formula; symmetry; system; functional; result; experimental value
intermetallic FePd6Bi; Fm-3m, cubic; -; r2SCAN; atomic volume 15.8 Å³/atom; -
intermetallic Mn9Fe4Ga11; Cmmm, orthorhombic; -; r2SCAN; "ρ 7.35 g/cc; decomposition energy ΔEd (compound minus competing phases) 91 meV atom⁻¹; E_coh per atom 3.41 eV per atom; D(EF) 0.53 per eV per atom"; -
Zr2N (zirconium nitride); P42/mnm, tetragonal; -; the RPA on the bulk modulus (on r2SCAN's orbitals); random phase approximation (RPA) bulk modulus B 189 GPa; -
AgCr2S4 (silver chromium sulfide); Fd-3m, cubic; -; r2SCAN; "highest magnetic moment on any atom 2.72 μ_B; net magnetization 0.46 T; magnitude of the spin polarisation P at the Fermi energy 61 %; magnetic energy difference ΔE = E_other − EFM (lowest-energy other order) 45 meV per magnetic atom"; -
AsGePZn; I212121, orthorhombic; -; r2SCAN+rVV10; magnetization M 0.00 μ_B/atom; -
intermetallic GdCoAl4(021) slab; Cmcm, orthorhombic; -; r2SCAN; work function 3.63 eV; -
orthorhombic CoMnSi; Pnma, orthorhombic; -; r2SCAN+DMFT at 600 K with a fixed double counting, paramagnetic; "DMFT gap in the paramagnetic phase 0.0 eV; largest single-axis instantaneous local moment from dynamical mean-field theory 2.98 μ_B; maximum persistent local moment μ_loc (one Cartesian component, paramagnetic DMFT) 2.54 μ_B"; -
intermetallic La5Ag3; P4/mmm, tetragonal; -; r2SCAN; "G-modulus 20 GPa; modulus of elasticity in tension 51 GPa"; -
NbAs; I41md; -; r2SCAN; atomic volume 17.6 Å³/atom; volume 17.39 Å³/atom (diffraction)
Al2SiTe; I-42d; -; HSE06; atomic volume 26.4 Å³/atom; -
V4Mn3Os; Pmmm; no spin; r2SCAN; "ρ 9.53 g/cc; E_coh per atom 4.76 eV per atom; D(EF) 0.455 per eV per atom"; -
Zr2Ni2Be15; R-3m; -; r2SCAN; magnetization M 0.00 μ_B/atom; -
GeN3Ti4(10-10) slab; P63/mmc, hexagonal; -; r2SCAN; surface energy 1.76 J m⁻²; -
intermetallic FeRh3Al4(103) slab; P4/mmm, tetragonal; -; r2SCAN; surface energy 2.18 J m⁻²; -
α-AgGaO2(01-12) slab; R-3m, rhombohedral; -; r2SCAN; E_vac − E_VBM 5.49 eV; -
Sr2NiGa; R3m; -; r2SCAN+rVV10; E_form -0.27 eV per atom; -
LiNi3O4 (lithium nickel oxide); C2/m, monoclinic; -; r2SCAN+DMFT at 600 K; DMFT fractional weight of one magnetic ion species in the states at the poorer gap edge 28 %; -
O25PTa9; I-4, tetragonal; -; HSE06; "calculated minimum direct band gap 4.45 eV; calculated band gap including spin-orbit coupling 4.33 eV"; -
intermetallic FeCo3Al2(10-12) slab; P-3m1, trigonal; -; r2SCAN; surface energy 2.39 J m⁻²; -
CdO6Sb2; P-31m, trigonal; -; AFQMC on cohesion (with the RPA's size correction); "E_coh (AFQMC) 4.094 eV per atom; correlation fraction of the cohesive energy (E_coh^corr/E_coh) 53 %"; -
SrVO3 (strontium vanadium oxide); P4/mbm, tetragonal; -; r2SCAN+U; E_form -2.95 eV per atom; -
hexagonal perovskite Ba3ErMn2O9(10-13) slab; -; -; r2SCAN; surface energy 1.12 J m⁻²; -
Li2Sr2Nb3O10; I4/mmm; (001) surface; r2SCAN; work function 2.55 eV; -
intermetallic TbPt2Sn; P63/mmc, hexagonal; -; r2SCAN; atomic volume 20.2 Å³/atom; -
BaZnO2 (barium zinc oxide); P3121, trigonal; (0001) facet; r2SCAN; surface energy 0.92 J m⁻²; -
Ca2ClN; R-3m, rhombohedral; -; diffusion Monte Carlo on cohesion (with LDA's fixed nodes); DMC atomization energy per atom 4.23 eV per atom; -
BaO7Si2V; Cmcm, orthorhombic; -; r2SCAN+U; bulk modulus K 101 GPa; -
SrBiO3; P21/c; -; PET-MAD corrected by r2SCAN, by classical dynamics; mean linear thermal expansion coefficient from 300 to 1200 K by molecular dynamics with a DFT-corrected potential 15.0 10⁻⁶/K; -
K2MnO3 (potassium manganese oxide); Cmcm, orthorhombic; -; r2SCAN+U; "G-modulus 26 GPa; modulus of elasticity in tension 67 GPa"; -
Ba3N4O9Si6; P3, trigonal; -; r2SCAN; atomic volume 14.1 Å³/atom; -
BaEuNbNdO6; P-1, triclinic; -; r2SCAN; atomic volume 15.2 Å³/atom; -
TiFeAs (titanium iron arsenide); P-62m, hexagonal; u: 5.9, double counting: fixed, bands: pbesol, kelvin: 600; PBEsol+DMFT at 600 K with U = 5.9 eV and a fixed double counting, paramagnetic; "DMFT gap in the paramagnetic phase 0.0 eV; mass enhancement m*/m from DFT+DMFT 2.68; DMFT electronic specific heat coefficient per formula unit 42.4 mJ/(mol K²); maximum persistent local moment μ_loc (one Cartesian component, paramagnetic DMFT) 1.12 μ_B; largest single-axis instantaneous local moment from dynamical mean-field theory 1.97 μ_B"; -